Simulation summary

formula; space group; system; functional; remark; result; measured
Al5Ag; No. 123; -; EAM (force field); -; volume 16.6 Å³ per atom; -
B1 magnesium telluride; -; [001] axis strained by +1%, remaining dimensions unchanged; M11; -; computed band gap 5.83 eV; unstrained MgTe (F-43m): band gap = 3.67 eV (2 K)
silicon(IV) oxide (SiO2); No. 12; -; RPA@r2SCAN; -; formation energy -2.89 eV per atom; SiO2 (quartz, P3121): formation enthalpy = -217.5 kcal/mol (298 K)
SnCl2F; I4/mmm; at 4 GPa; PET-OMat-S+D3(BJ) (machine-learned potential); -; volume 27.2 Å³ per atom; -
Cd4SSe2Te; No. 115; -0.5% strain applied along the [001] axis; Stillinger-Weber (force field); -; volume 28.3 Å³ per atom; -
Mo5NbTi; No. 42; +0.5% strain applied along the [010] axis; DFT (r2SCAN); -; "lattice constant a 3.167 Å; lattice constant b 4.543 Å; lattice constant c 31.36 Å; density 9.133 g/cm³; mean distance to the nearest neighbour 2.712 Å; shortest distance from Ti to its first shell of neighbours 2.722 Å"; -
Sn2NiCu4Ag; No. 6; -; SevenNet-0 (machine-learned potential); -; volume 14.9 Å³ per atom; -
GaZn3Pd4Ba2; No. 115; -; DFT-PBEsol; -; volume 20.4 Å³ per atom; -
CaMg2Co; Cmcm; -; SevenNet-l3i5 (machine-learned potential); without LO-TO splitting; highest zone-center phonon 251 cm⁻¹; -
zirconium triselenide (ZrSe3); No. 63; at a pressure of 1 GPa; GFN1-xTB (tight binding); -; density of states within about 0.2 eV of the Fermi level 0.504 states/eV per atom; -
IrCuAg2Co2; No. 12; -; PET-OMat-S (machine-learned potential); -; lowest optical phonon at the zone centre (negative if imaginary) 22.25 cm⁻¹; -
Pd6GaTe; No. 123; -; r2SCAN-L; -; density of states within about 0.2 eV of the Fermi level 0.602 states/eV per atom; -